Computed values

1. PtS2Se2V (C2/m), uniaxial strain ε = +3% along [001]: optB88-vdW net magnetic moment μ 0.2 μ_B/atom
2. Mo4TaTiW2 (R-3m): EAM (force field) elastic stiffness c44 104.5 GPa
3. zinc-blende SiGe (F-43m): DFT (PBEsol) (remark: without LO-TO splitting) highest optical phonon frequency at Γ 406 cm^-1; vs experimental value: Si0.5Ge0.5 (diamond-type random alloy, Fd-3m): highest zone-centre phonon 490 cm⁻¹ (film, 300 K, Raman scattering)
4. GeN4SiZn2 (Pc): DFT-LDA enthalpy of formation -0.9 eV per atom
5. HfNbO6Sr2 (P4/mmm): SevenNet-l3i5 (machine-learned potential) bulk modulus B 165 GPa
6. Cd2MgSe6Zn3 (P31m): PBE+U theoretical VBM–CBM gap 1.4 eV
7. C4Nb3Ta (Pmmm), uniaxial strain ε = +1.5% along [001]: r2SCAN meta-GGA maximum distance from Nb to its first-shell neighbors 2.267 angstrom, average transverse strain -0.381 %
8. C5MoSi4 (P3m1), uniaxial ε_[0001] = +3%, ε⊥ = 0: DFT (PBEsol) theoretical VBM–CBM gap 0.0 eV
9. cubic perovskite calcium manganese oxide, at p = 7.5 GPa: DFT (PBEsol) maximum local spin moment 2.127 μ_B; vs experimental value: CaMnO3 (orthorhombic perovskite, Pnma) at ambient pressure: ordered moment 2.75 μB (for Mn)
10. Al2CS (R3m): DFT (PBEsol) lowest zone-center optical phonon frequency (negative if imaginary) 143.4 cm^-1, average ε∞ 7.197
11. HfSe4Sn (P-3m1), at p = 1.5 GPa: DFT-LDA atomic volume 23 Å^3/atom
12. BaO6Ru2Sr (Imm2), under biaxial strain of -1.6% in the (001) plane: MACE-MPA-0 (machine-learned potential) atomic volume 13 Å^3/atom
13. HfNbO8Zr2 (P-4m2), at p = 12 GPa: PET-MAD-S 1.6 (machine-learned potential) atomic volume 10 Å^3/atom
14. Si3Ge5 (Pmm2), +1.5% biaxial strain in the (100) plane, other dimensions held: Tersoff (force field) strain-induced change in total energy 6.127 meV atom⁻¹, average in-plane normal stress (+ tensile, − compressive) 2.926 GPa
15. Al2Ga3N6Sc (P31m), under biaxial strain of -0.5% in the (0001) plane: DFT (PBEsol) atomic volume 11 Å^3/atom
16. gallium monoarsenide, applied [110]–[001] shear of +4.5%: DFT (PBEsol) average distance from each atom to its closest neighbor 2.443 angstrom, shortest bond length from As to its first coordination sphere 2.443 angstrom, maximum distance from As to its first-shell neighbors 2.488 angstrom